With SevenNet-0+D3(BJ) (machine-learned potential), we obtain for a 2D form of MoWTe4 in Cm, monoclinic (1-layer) a formation energy of -0.12 eV per atom.
Calculations on a 2D form of GeBi2Te4 in R3m, rhombohedral (1-layer) with r2SCAN+rVV10 yield a formation energy of -0.14 eV per atom.
With SevenNet-l3i5 (machine-learned potential), we obtain for TaLa2LiO6 in P2_1/c, monoclinic a formation energy of -3.14 eV per atom.
With r2SCAN meta-GGA, we obtain for cubic silver oxide in Pn-3m, cubic a formation energy of -0.15 eV per atom. When Ag2O (Pn-3m) is measured, the formation enthalpy is -31 kJ/mol (298 K, Kubaschewski thermochemical tables).
With DFT-LDA, we obtain for SnSiO4 in Cmmm, orthorhombic (remark: doubtful: it includes the strain energy of another functional's geometry) a formation energy of -2.41 eV per atom.
With DFT (PBE), we obtain for TiMg2GeO6 in R3, rhombohedral (remark: doubtful: it includes the strain energy of another functional's geometry) a formation energy of -2.46 eV per atom.
Calculations on SbAsP2 in P1, triclinic with DFT-LDA (remark: doubtful: it includes the strain energy of another functional's geometry) yield a formation energy of 0.10 eV per atom.
Calculations on PbZn6La2Si3 in P-6m2, hexagonal with DFT (PBEsol) yield a formation energy of -0.14 eV per atom.